With GGA-PBEsol, we obtain for rock-salt TiN (under an applied pressure of 6 GPa) a lattice constant a of 4.184 Å, a density of 5.612 g/cm³, a mean distance to the nearest neighbour of 2.092 Å, a shortest distance from N to its first shell of neighbours of 2.092 Å, a longest distance from N to its first shell of neighbours of 2.092 Å and a change in volume of -1.895 %. In experiments on TiN (Fm-3m) at ambient pressure, a = 4.246 Å (298 K, powder XRD). In experiments on TiN (face-centred cubic, Fm-3m) at ambient pressure, the density is 5.4 g/cm³ (298 K).
With GGA-PBE, we obtain for Mg2CrAg5C2 in P4/mbm a volume of 15.5 Å³/atom.
With PBE+D3(BJ), we obtain for TaWSe4 (tantalum tungsten selenide) in P-3m1 (under uniaxial strain of +1.6% in the [1-100] direction, other dimensions fixed) a density of states within about 0.4 eV of the Fermi level of 0.351 states/eV per atom, an energy relative to the unstrained cell of 2.743 meV/atom and a uniaxial stress, positive in tension of 2.716 GPa.
With MACE-MPA-0 (machine-learned potential), we obtain for the Rh-Co compound RhCo in Imma a shear modulus (Hill average) of 119.0 GPa, a Young's modulus (Hill average) of 302.8 GPa, a highest zone-centre vibration of the computed cell of 244.4 cm⁻¹, an energy relative to the R-3m order of -4.582 meV/atom, a Poisson's ratio (Hill average) of 0.273 and a longitudinal speed of sound in a polycrystal of 6.052 km/s.
With PBE+D3(BJ), we obtain for Pt5 S1 Se5 Te4 in P3m1 (remark: doubtful: the average over energy may be far from the value at the Fermi level itself, and can even change the other way) a density of states within about 0.4 eV of the Fermi level of 0.330 states/eV per atom.
With WC, we obtain for the Mn-Co-Pt-Ni compound MnCoPt3Ni3 in P-4m2 a density of states within about 0.2 eV of the Fermi level of 1.283 states/eV per atom, a spin polarisation near the Fermi level of -51.96 % and a largest spin moment on one atom of 3.060 μB.
With GGA-PBEsol, we obtain for SnCSi2O8 in C2 (-0.75% biaxial strain in the (001) plane) an electron effective mass of 0.67 m_e.
Calculations on the Pt-Ni-Cu compound PtNiCu2 in C2/m with LDA (VWN) yield a density of states within about 0.2 eV of the Fermi level of 0.605 states/eV per atom and a mean Fermi velocity of 4.604 10⁵ m/s.
Calculations on MgZn3O4 (magnesium zinc oxide) in Pmm2 (under an applied pressure of 10 GPa) with SevenNet-l3i5+D3(BJ) (machine-learned potential) yield a volume of 11.3 Å³/atom.
With PBE+U+D3(BJ), we obtain for Cu2CdSnO4 (copper cadmium tin oxide) in P-3m1 (under an applied pressure of 16 GPa) a density of states within about 0.2 eV of the Fermi level of 0.470 states/eV per atom and a largest spin moment on one atom of 0.003 μB.
With r²SCAN, we obtain for a 2D form of WMoS4 (tungsten molybdenum sulfide) a lattice constant a of 3.183 Å, a lattice constant b of 11.03 Å, a mean distance to the nearest neighbour of 2.406 Å, a height between the outermost atoms of 3.117 Å, a shortest distance from W to its first shell of neighbours of 2.401 Å and a longest distance from W to its first shell of neighbours of 2.411 Å.
With GGA-PBE, we obtain for the Fe-Pt-Ni compound FePtNi6 in Fm-3m (+2% biaxial strain parallel to (111)) a lattice constant a of 7.277 Å, a density of 10.40 g/cm³, a mean distance to the nearest neighbour of 2.545 Å, a shortest distance from Pt to its first shell of neighbours of 2.545 Å, a longest distance from Pt to its first shell of neighbours of 2.600 Å and a strain normal to the (111) plane of -1.254 %.
Calculations on the Au-Ag-Sn compound Au3AgSn4 in Pmma (constrained to the Au3CuSn4 lattice) with GGA-PBEsol yield a computed band gap of 0.00 eV.
Calculations on NaScSn2O6 (sodium scandium tin oxide) in C2/m with MACE-MPA-0 (machine-learned potential) yield a formation energy of -2.15 eV/atom.
Calculations on S1 Se1 W1 in Cm with LDA yield a hole mass (harmonic mean over directions) of 0.728 m_e.
Calculations on Zn4ZrP2As2 in P4/mmm with GGA-PBEsol yield a volume of 19.2 Å³/atom.